* MoP [P-6m2]: GGA-PBE lowest optical phonon frequency at Γ (imaginary shown as negative) 392.8 cm⁻¹
* AlPdCuAg [F-43m]: LAK formation energy per atom -0.23 eV/atom
* rocksalt CdS: MACE-MPA-0 (machine-learned potential) formation energy per atom -0.51 eV/atom; vs lab value: CdS (P63mc): formation enthalpy = -161.92 kJ/mol (298 K)
* tetragonal ZrO₂, under 3 GPa pressure: LDA lowest optical phonon frequency at Γ (imaginary shown as negative) 148.3 cm⁻¹, mean electronic dielectric constant ε∞ 5.614, directionally averaged long-wavelength refractive index 2.369, birefringence (ne − no) -0.097; vs lab value: ZrO2 (baddeleyite, P21/c) at ambient pressure: size of the birefringence = 0.07 (greatest minus least index); ZrO2 (tetragonal, P42/nmc): refractive index = 2.05 (film, visible region, approximate); ZrO2 (tetragonal, P42/nmc) at ambient pressure: electronic permittivity = 4.9 (orientation average)
* AlGaNP [R3m], under 2.5 GPa pressure: PBEsol+D3(BJ) (remark: without LO-TO splitting) highest-frequency Γ mode without LO–TO splitting 555 cm⁻¹
* Nb₂O₅ [Pmm2], (001) in-plane biaxial strain of +4.5%: GGA-PBE mean atomic volume 13.5 Å^3/atom; vs lab value: unstrained Nb2O5 (C2/c): volume = 11.91 Å³/atom (diffraction)
* Fe₂CoMn [C2/m]: GGA-PBEsol (remark: doubtful) mean atomic volume 10.3 Å^3/atom
* W3Mo2Si10 [C2/m]: GGA-PBEsol a-axis lattice constant 12.38 Å, b 3.200 Å, cell parameter along the c axis 10.10 Å, volumetric mass density 8.498 g/cm^3, average nearest-neighbor distance ⟨dNN⟩ 2.591 Å, β angle of the conventional unit cell 90.13 deg
* InVP2Br2 [P-6m2]: LDA mean atomic volume 21.8 Å^3/atom
* Lu [P63/mmc]: GGA-PBEsol electronic DOS in a window of about ±0.2 eV centered on the Fermi energy 1.594 states/eV per atom, average vF 3.315 10⁵ m/s
* zinc-blende AlAs [F-43m], -1.5% biaxial strain in the (110) plane: GGA-PBEsol calculated band gap Eg 1.13 eV; vs lab value: unstrained AlAs (F-43m): band gap = 2.17 eV (298 K)
* NiCl₂, 2D form: PET-OMat-S (machine-learned potential) lowest optical phonon frequency at Γ (imaginary shown as negative) 157.9 cm⁻¹
* L12 PdNi₃ [Pm-3m]: GGA-PBEsol volumetric mass density 10.17 g/cm^3, average nearest-neighbor distance ⟨dNN⟩ 2.536 Å, a-axis lattice constant 3.586 Å, mean Ni-site bond distance (CN = 12) 2.536 Å
* CdGa2SnO6 [P-3m1], +1% biaxial strain in the (0001) plane: PBE+D3(BJ) a-axis lattice constant 3.285 Å, cell parameter along the c axis 13.26 Å, volumetric mass density 6.253 g/cm^3, average nearest-neighbor distance ⟨dNN⟩ 1.980 Å, d_min(Cd–first shell) 2.289 Å, d_max from Cd to its first coordination shell 2.289 Å
* Nb₂Ti₃N₅ [Immm], (001) in-plane biaxial strain of -1%: GGA-PBEsol electronic DOS in a window of about ±0.2 eV centered on the Fermi energy 0.429 states/eV per atom, average in-plane stress (tensile positive) -5.709 GPa
* Mo2SSe3 [P3m1], +1.5% biaxial strain in the (0001) plane, other dimensions held: PBE+D3(BJ) (remark: doubtful) mean electronic dielectric constant ε∞ 14.12, directionally averaged long-wavelength refractive index 3.758
* HgAg₂SiTe₄ [I-42m]: r²SCAN mean atomic volume 31.6 Å^3/atom
* orthorhombic tridymite (SiO2) [C2221], +4.5% uniaxial strain along [010], other dimensions held: revPBE (remark: doubtful) reciprocal of the direction-averaged inverse hole effective mass 7.912 m_0
* Zr₃SnPb₂O₉ [P4/mmm]: GGA-PBEsol formation energy per atom -2.47 eV/atom
* Re₂SSe₃, 2D form: RPBE electronic DOS in a window of about ±0.2 eV centered on the Fermi energy 0.238 states/eV per atom
* SiSn [Pmma], (001) in-plane biaxial strain of -0.8%: PET-MAD-S 1.6 (machine-learned potential) lowest optical phonon frequency at Γ (imaginary shown as negative) 77.35 cm⁻¹
* Hg₂SSe [R-3m]: LDA electronic DOS in a window of about ±0.2 eV centered on the Fermi energy 0.435 states/eV per atom, average vF 6.600 10⁵ m/s, Voigt–Reuss–Hill shear modulus 26.45 GPa, Hill-averaged Young's modulus 71.77 GPa, C11 116.9 GPa, C12 64.79 GPa
* Cd₃ZnO₄ [Pm-3m]: PBE+U electronic DOS in a window of about ±0.4 eV centered on the Fermi energy 0.048 states/eV per atom
* HfSnSSe3 [P3m1], at 3 GPa: PBE+D3(BJ) (remark: doubtful: the gap is so narrow that the bands may be crossed or inverted) calculated Eg^dir 1.110 eV